First-principles data

Calculations on Au2N4TeSe (space group P-1) (P-1 order with 67% unlike pairs) with r²SCAN+D3(BJ) yield a cell volume per atom of 24.1 A^3/atom.

Calculations on Co3Ge4Ni (space group Pm) (fixed Ir3NiGe4 cell) with PBEsol yield a density of states N(E) averaged over approximately EF ± 0.2 eV of 0.639 states/eV per atom.

Calculations on As4GaIn4Sb (space group R3m) with rSCAN (remark: doubtful: it includes the strain energy of another functional's geometry) yield a heat of formation of -0.35 eV per atom.

With AM05, we obtain for Ag2GeSn3Te6 (space group C2/m) a density of states N(E) averaged over approximately EF ± 0.4 eV of 0.357 states/eV per atom.

In experiments on unstrained Al2SiO5 (P-1), the volume is 9.19 Å³/atom (diffraction). With r2SCAN, we obtain for kyanite (Al2SiO5) (space group P-1) (-1.2% biaxial strain in the (100) plane) a cell volume per atom of 9.0 A^3/atom.

With GFN1-xTB (tight binding), we obtain for Pb6STe5 (space group C2/m) (-2% equibiaxial strain in (010)) a cell volume per atom of 28.0 A^3/atom.

In experiments on unstrained La2O3 (P-3m1), the static permittivity is 30 (approximate value). Calculations on A-lanthana ([11-20] axis strained uniaxially by -2%) with PBEsol yield a low-frequency dielectric constant of 25.8.

With LDA, we obtain for C10H18Br2N4Te2Sn (space group P-1) (remark: doubtful) a reciprocal of the direction-averaged inverse hole effective mass of 2.454 m_0.